Sc2H2FBr3 (space group P3m1) was studied in rev-vdW-DF2, where its average electron effective mass equals 3.13 m_0. Within PBEsol, CrO4W (space group P-1, no. 2) is found to have a magnetization M of 0.50 μB/atom. Within HSE06+D3(BJ), SbSe2 (space group Pa-3) is found to have a density of states within about 0.4 eV of the Fermi energy of 0.662 states/eV per atom. Within PBEsol+D3, CaPbAl2O5 (space group Cm) (remark: doubtful: it includes the strain energy of another functional's geometry) is found to have a ΔE_f of -2.72 eV per atom. C22H32S4 (space group P-1, no. 2) was studied in SCAN+rVV10, where its harmonic average of the effective mass of holes over crystal directions equals 2.014 m_0. Within PET-OMat-S (machine-learned potential), CoMn3Si4Y2 (space group P-4m2, no. 115) is found to have a wavenumber of the lowest-lying optical phonon at the Brillouin zone centre (negative if imaginary) of 118.7 1/cm. Within r²SCAN, N10Ta3V3 (space group Amm2, no. 38) (+0.5% (001) biaxial strain) is found to have a harmonic average of the effective mass of holes over crystal directions of 0.480 m_0, an E_strain of 0.535 meV per atom and an average in-plane stress (tensile positive) of 1.743 GPa. Bi3Hg4K (space group P4/mmm, no. 123) was studied in PET-OMat-S (machine-learned potential), where its wavenumber of the lowest-lying optical phonon at the Brillouin zone centre (negative if imaginary) equals 13.53 1/cm. Al2CuIr2MnZr2 (space group P-4m2, no. 115) was studied in MACE-MPA-0 (machine-learned potential), where its ΔE_f equals -0.62 eV per atom. Within r²SCAN, OsTa3 (space group Pm-3n, no. 223) is found to have a theoretical density of 17.89 g/cm3, a mean NN distance of 2.648 Å, a lattice constant a of 5.143 Å and a ⟨d_NN⟩ (Os site, 12-fold coordination) of 2.875 Å. MgCuZn2Se4 (space group I-42m) (+2% uniaxial strain along [100]) was studied in PET-OMat-S (machine-learned potential), where its mean atomic volume equals 23.8 Å³ per atom. MoNbO8Ti2 (space group C222, no. 21) was studied in MS2, where its spin polarisation in the vicinity of the Fermi level equals 76.54 % and its maximum local spin moment equals 2.165 Bohr magnetons. Within HSE06, moganite (silica) (-1.6% (010) biaxial strain) is found to have a computed E_g^dir of 8.057 eV. As measured, unstrained SiO2 (P42/mnm) has an optical gap of 8.75 eV (single crystal, 290 K, optical absorption threshold). Within HISS, CdI2-type titanium ditelluride (-1% uniaxial deformation along [11-20]) is found to have a density of states within about 0.2 eV of the Fermi energy of 0.245 states/eV per atom and an average band velocity magnitude at E_F of 4.700 10⁵ m/s. LaPS (space group Pnma, no. 62) (uniaxial strain ∥ [100]: +3%, transverse dimensions constant) was studied in HSE06, where its computed E_g equals 0.73 eV. Within mTASK, copper titanate (CuTiO3) (space group P-1, no. 2) is found to have a computed E_g^dir of 1.626 eV. Cd3Zn5S6Te2 (space group P3m1) was studied in vdW-DF2, where its average electron effective mass equals 0.11 m_0. Au2S4SiZn (space group I-4, no. 82) was studied in r²SCAN, where its wavenumber of the lowest-lying optical phonon at the Brillouin zone centre (negative if imaginary) equals -37.08 1/cm. Co3GeOs2 (space group P-3m1, no. 164) was studied in BEEF-vdW (remark: doubtful), where its MCA energy (positive for easy-axis anisotropy) equals -0.133 meV per atom, its volumetric magnetocrystalline anisotropy K_mc (positive for easy axis, negative for easy plane) equals -1.688 MJ/m³ and its M_orb for the most magnetic atomic species equals 0.031 Bohr magnetons. MoFeIr2 (space group P4/mmm) (+1.2% uniaxial strain along [001]) was studied in PBEsol, where its mean atomic volume equals 13.4 Å³ per atom. BiSeI (space group P21/m) was studied in rev-vdW-DF2, where its mean atomic volume equals 35.7 Å³ per atom. Experimentally, BiSeI (Pnma) has a volume of 32.34 Å³/atom (293 K, diffraction). Ag3InO8P2 (space group C2/m, no. 12) ((001) in-plane biaxial strain of +3%, no out-of-plane cell relaxation) was studied in AK13, where its harmonic average of the effective mass of holes over crystal directions equals 2.993 m_0. Within PBEsol, α-cristobalite GeO2 (space group P41212) (-2.4% uniaxial strain along [110]) is found to have a mean transverse strain ε_trans of 0.503 %. Within MACE-MPA-0 (machine-learned potential), MnO8Rh2Te (space group P2/m, no. 10) (remark: doubtful) is found to have a mean atomic volume of 11.5 Å³ per atom.